| compound | space group | case | functional | remark | result | measured |
|---|---|---|---|---|---|---|
| B1 SrO | - | -2% (001) biaxial strain | rigid-ion Morse (force field) | - | elastic strain energy 8.877 meV atom⁻¹; mean in-plane stress σ∥ (positive = tensile) -4.425 GPa | - |
| ZnHgSe2 | P3m1 | - | DFT (PBE) | without LO-TO splitting | top zone-centre optical mode 195 cm^-1 | - |
| ScAl2N3 | P3m1 | in the unit cell of GaAl2N3 | HSE06 hybrid DFT | - | theoretical Eg (direct) 4.324 eV | - |
| rutile GeO2 | P42/mnm | - | PBE0@PBE | - | theoretical Eg (direct) 4.151 eV | band gap 4.68 eV (rutile) |
| HfZr2NbN4 | P-6m2 | - | DFT (PBEsol) | - | frequency of the lowest Γ-point optical mode (negative values denote imaginary frequencies) 104.6 cm^-1; phonon-limited in-plane resistivity ρab at 300 K 94.55 uOhm cm; ρph(300 K) along c 15.43 uOhm cm; electron-phonon coupling parameter 0.508; electron mean free path at 300 K 4.791 nm | - |
| InGaN2 | R3m | +2.4% uniaxial strain along [0001] | DFT-LDA | doubtful: the gap is so narrow that the bands may be crossed or inverted | theoretical Eg (direct) 0.129 eV | In0.5Ga0.5N (alloy, wurtzite, P63mc): band gap 1.75 eV (film, 295 K, optical absorption) |
| antifluorite K2Te | - | - | DFT (PBEsol) | - | electron effective mass 0.29 m0 | - |
| wurtzite ZnSe | P63mc | - | DFT (PBEsol) | - | VRH shear modulus G 27.95 GPa; isotropic Young's modulus in the Voigt–Reuss–Hill (VRH) scheme 73.44 GPa; stiffness matrix element C11 105.3 GPa; stiffness matrix element C12 50.79 GPa; stiffness matrix element C13 38.64 GPa | ZnSe (F-43m): shear modulus 29.1 GPa; ZnSe (zincblende, F-43m): Young's modulus 67 GPa |
| AsAlNSb | R3m | - | DFT (PBEsol) | - | mean density of states in a window of roughly ±0.2 eV centred on EF 0.071 states/eV per atom | - |
| ZrWN | P3m1 | - | r2SCAN meta-GGA | - | B0 245 GPa | - |
| TiCuAl | I4mm | - | DFT (PBEsol) | - | V/N 14.1 Å^3/atom | - |
| rosiaite (PbSb2O6) | - | - | DFT-LDA | - | theoretical Eg (direct) 2.288 eV | - |